Task: estimate the WC result for ScY3Ag2 (space group P4/mmm).
Answer: electronic density of states near the Fermi level (within about 0.2 eV) 1.046 states/eV per atom

Q: What does r²SCAN-L give for Mn3V6Ti2Hf (space group #71) (remark: doubtful: it includes the strain energy of another functional's geometry)?
A: The E_f is -0.11 eV per atom.

Q: What does rev-vdW-DF2 give for In2CuAgSe3S (space group #1) (remark: doubtful: it includes the strain energy of another functional's geometry)?
A: The alloy formation enthalpy from the I-4 parent compounds AgCuIn2Se4 and AgCuIn2S4 is 1.299 meV atom⁻¹.

Task: estimate the LDA result for AuNi (space group #129) (8 GPa).
Answer: magnetization M 0.20 μ_B/atom

Q: What does DD-RSH-CAM give for InScMgS4 (space group #74)?
A: The computed bandgap is 2.13 eV.

Task: estimate the PBEsol result for Rb4SSe (space group #123) ((001)-plane biaxial strain: +0.5%).
Answer: ε(0) 6.3

Task: estimate the vdW-DF3-opt1 result for L12 SnPd3 ((110)-plane biaxial strain: +2%).
Answer: lowest optical phonon frequency at Γ (imaginary shown as negative) 100.7 cm-1

Task: estimate the optPBE-vdW result for SnCuTi2 (space group #123).
Answer: mean atomic volume 16.9 Å³ per atom

Task: estimate the r2SCAN result for Mo5V3 (space group #123) ((001)-plane biaxial strain: -0.5%).
Answer: electronic density of states near the Fermi level (within about 0.2 eV) 0.544 states/eV per atom, E_strain 1.011 meV atom⁻¹ and average in-plane stress (σxx + σyy)/2 (tensile > 0) -2.378 GPa

Task: estimate the TASK result for AlIn3N4 (space group #8).
Answer: computed bandgap 0.70 eV

Task: estimate the PBEsol result for VTi3Si2 (space group #65).
Answer: longitudinal wave speed cL in a polycrystal 7.151 km s⁻¹, isotropic aggregate VS 3.812 km s⁻¹ and θD from elastic constants 522.5 K

Task: estimate the r2SCAN result for AlAgNi2 (space group #69).
Answer: unit-cell parameter a 5.504 Å, unit-cell parameter b 5.509 Å, cell parameter along the c axis 6.725 Å, theoretical density 8.216 g/cm3, average nearest-neighbour interatomic distance 2.572 Å and mean bond length at the Ag site for 12-fold coordination 2.633 Å

Task: estimate the B1WC result for AlGaBP3 (space group #156).
Answer: computed bandgap 1.76 eV

Task: estimate the r2SCAN result for WLiCs2F6 (space group #225).
Answer: mean atomic volume 16.0 Å³ per atom

Task: estimate the PBEsol result for TaNbSi2P2 (space group P4mm).
Answer: electron-phonon resistivity at 300 K 43.9 μΩ·cm

As measured, GaFe3 (Pm-3m) at ambient pressure has a volume of 12.67 Å³/atom (diffraction).
Task: estimate the PBEsol result for D03 GaFe3 (space group #225) (4 GPa).
Answer: mean atomic volume 11.3 Å³ per atom

Q: What does HSE06 give for ScO2 (space group C2/m) (-1.5% uniaxial strain along [100])?
A: The computed bandgap is 5.22 eV.

Q: What does r²SCAN+rVV10 give for 2H-tungsten ditelluride (remark: without LO-TO splitting)?
A: The highest-frequency Γ mode without LO–TO splitting is 247 cm-1.

Q: What does HSE06+D3(BJ) give for In4Se3S (space group Pm)?
A: The mean atomic volume is 27.6 Å³ per atom.

Task: estimate the PBEsol result for MgZrAuPd (space group F-43m).
Answer: lowest optical phonon frequency at Γ (imaginary shown as negative) 68.75 cm-1

Q: What does PET-MAD-S 1.6 (machine-learned potential) give for CsH2N (space group #8) ((100)-plane biaxial strain: +1%) (remark: doubtful: it relaxed to a cell whose proportions differ from the given one's by over 8%)?
A: The average in-plane stress (σxx + σyy)/2 (tensile > 0) is 0.202 GPa.

Task: estimate the r²SCAN+rVV10+SOC result for Ga2CrS4 (space group #164).
Answer: electronic density of states near the Fermi level (within about 0.2 eV) 0.494 states/eV per atom, largest single-site spin moment (m_max) 3.629 μ_B and highest atom-resolved orbital moment mL in absolute value 0.017 μ_B

Q: What does r²SCAN+D3(BJ) give for BaBO3 (space group P1) (at 3 GPa)?
A: The computed minimum vertical band gap is 4.490 eV.

Q: What does SevenNet-l3i5 (machine-learned potential) give for NbTaAsP (space group #7)?
A: The lowest optical phonon frequency at Γ (imaginary shown as negative) is 94.52 cm-1.